AgScSSe (space group Cm) (-2% biaxial strain parallel to (010)) was studied in DFT (r2SCAN) (remark: without LO-TO splitting), where its maximum zone-center phonon frequency (no LO-TO splitting) equals 313 1/cm.

Within PET-MAD-S 1.6 (machine-learned potential), monoclinic WO3 (space group P21/c) (+1% uniaxial strain along [010]) (remark: without LO-TO splitting) is found to have a maximum zone-center phonon frequency (no LO-TO splitting) of 1029 1/cm.

Within PET-OMAD-S (machine-learned potential), CuAuMg2 (space group P4/mmm) (remark: without LO-TO splitting) is found to have a maximum zone-center phonon frequency (no LO-TO splitting) of 287 1/cm.

Within DFT-PBEsol, MoP2 (space group C2/m) (remark: without LO-TO splitting) is found to have a maximum zone-center phonon frequency (no LO-TO splitting) of 478 1/cm.

Within PBEsol+D3, Cl3F (space group Cmc2_1) (under 6 GPa) (remark: without LO-TO splitting) is found to have a maximum zone-center phonon frequency (no LO-TO splitting) of 462 1/cm.

Within BLYP, niobium arsenide (space group I4_1md) (+2.4% biaxial strain parallel to (100)) (remark: without LO-TO splitting) is found to have a maximum zone-center phonon frequency (no LO-TO splitting) of 234 1/cm. In the lab, unstrained NbAs (non-centrosymmetric body-centred tetragonal (NbAs type), I41md) shows a highest zone-centre phonon of 268.2 cm⁻¹ (single crystal, 300 K, polarized micro-Raman).

AlNi7 (space group I4/mmm) (-0.75% biaxial strain parallel to (100)) was studied in DFT-PBEsol (remark: without LO-TO splitting), where its maximum zone-center phonon frequency (no LO-TO splitting) equals 349 1/cm.

Within DFT-PBEsol, Mn3CrHf2 (space group R-3m) (remark: without LO-TO splitting) is found to have a maximum zone-center phonon frequency (no LO-TO splitting) of 352 1/cm.

Within DFT (r2SCAN), GeCu2O4 (space group Fddd) (+1% biaxial strain parallel to (110)) (remark: without LO-TO splitting) is found to have a maximum zone-center phonon frequency (no LO-TO splitting) of 776 1/cm.

Tl3H2Br (space group Immm) (under 1.5 GPa) was studied in DFT (r2SCAN) (remark: without LO-TO splitting), where its maximum zone-center phonon frequency (no LO-TO splitting) equals 790 1/cm.

Within hybrid DFT (HSE06), Fe2W (space group Fd-3m) (remark: without LO-TO splitting) is found to have a maximum zone-center phonon frequency (no LO-TO splitting) of 442 1/cm.

Pt6Ge2Si (space group P-62m) was studied in DFT-PBEsol (remark: without LO-TO splitting), where its maximum zone-center phonon frequency (no LO-TO splitting) equals 327 1/cm.

Within DFT-PBEsol, beta1-AlCu3 (space group Fm-3m) (remark: without LO-TO splitting) is found to have a maximum zone-center phonon frequency (no LO-TO splitting) of 297 1/cm.

Within rVV10, MoZrSe3Te (space group P3m1) ([1-100], [0001] shear strain component = +3%) (remark: without LO-TO splitting) is found to have a maximum zone-center phonon frequency (no LO-TO splitting) of 277 1/cm.

Within DFT (r2SCAN), Al3InN3As (space group Pm) (remark: without LO-TO splitting) is found to have a maximum zone-center phonon frequency (no LO-TO splitting) of 724 1/cm.

YLaIrZn (space group F-43m) was studied in DFT-PBEsol (remark: without LO-TO splitting), where its maximum zone-center phonon frequency (no LO-TO splitting) equals 149 1/cm.

Ga2IrSc (space group Cmcm) was studied in DFT (r2SCAN) (remark: without LO-TO splitting), where its maximum zone-center phonon frequency (no LO-TO splitting) equals 232 1/cm.

cinnabar-type mercury telluride was studied in PET-OMAD-S (machine-learned potential) (remark: without LO-TO splitting), where its maximum zone-center phonon frequency (no LO-TO splitting) equals 169 1/cm. In experiments on HgTe (zinc blende, F-43m), the highest zone-centre phonon is 116 cm⁻¹ (film, 1.5 K, resonant Raman scattering).

BiIn4Sb2Se (space group I-42m) (+2% equibiaxial strain in (100), other strain components zero) was studied in DFT (r2SCAN) (remark: without LO-TO splitting), where its maximum zone-center phonon frequency (no LO-TO splitting) equals 157 1/cm.

Hf2TiB6 (space group P6/mmm) was studied in DFT-PBEsol (remark: without LO-TO splitting), where its maximum zone-center phonon frequency (no LO-TO splitting) equals 888 1/cm.

Within PBEsol+D3(BJ), Li2CsAs (space group R-3m) (remark: without LO-TO splitting) is found to have a maximum zone-center phonon frequency (no LO-TO splitting) of 474 1/cm.

Mo5Al (space group Cmmm) was studied in DFT (r2SCAN) (remark: without LO-TO splitting), where its maximum zone-center phonon frequency (no LO-TO splitting) equals 363 1/cm.

Within SevenNet-0 (machine-learned potential), TlK2Cl3 (space group Immm) (+1.5% biaxial strain parallel to (100)) (remark: without LO-TO splitting) is found to have a maximum zone-center phonon frequency (no LO-TO splitting) of 129 1/cm.

YIn2Ga2N5 (space group Imm2) was studied in PET-MAD-S 1.6+D3(BJ) (machine-learned potential) (remark: without LO-TO splitting), where its maximum zone-center phonon frequency (no LO-TO splitting) equals 665 1/cm.

Within DFT (r2SCAN), SiGe (space group Fmmm) (under 1 GPa) (remark: without LO-TO splitting) is found to have a maximum zone-center phonon frequency (no LO-TO splitting) of 503 1/cm. In experiments on Si0.5Ge0.5 (diamond-type random alloy, Fd-3m), the highest zone-centre phonon is 490 cm⁻¹ (film, 300 K, Raman scattering).

CoW2Ti (space group Imm2) was studied in EAM (force field) (remark: without LO-TO splitting), where its maximum zone-center phonon frequency (no LO-TO splitting) equals 300 1/cm.

Within DFT-PBEsol, GaCsPH (space group P3m1) (remark: without LO-TO splitting) is found to have a maximum zone-center phonon frequency (no LO-TO splitting) of 1634 1/cm.

Within DFT-PBEsol, alpha-VSr2O4 (remark: without LO-TO splitting) is found to have a maximum zone-center phonon frequency (no LO-TO splitting) of 577 1/cm. In experiments on VSr2O4 (I4/mmm), the highest zone-centre phonon is 605 cm⁻¹ (polycrystal, 280 K, Lorentz fit to infrared reflectivity).

ZnHg2Cd2S5 (space group R3m) was studied in DFT (r2SCAN) (remark: without LO-TO splitting), where its maximum zone-center phonon frequency (no LO-TO splitting) equals 320 1/cm.

L12 Pd3Fe (under 2.5 GPa) was studied in DFT-PBEsol (remark: without LO-TO splitting), where its maximum zone-center phonon frequency (no LO-TO splitting) equals 232 1/cm.

Within DFT (r2SCAN), Zn3Pt2Sr (space group P6/mmm) ([11-20], [1-100] shear strain component = +2.25%) (remark: without LO-TO splitting) is found to have a maximum zone-center phonon frequency (no LO-TO splitting) of 219 1/cm.

K2Mg2Si2O7 (space group P-31m) (at 4.5 GPa) was studied in SevenNet-0+D3(BJ) (machine-learned potential) (remark: without LO-TO splitting), where its maximum zone-center phonon frequency (no LO-TO splitting) equals 934 1/cm.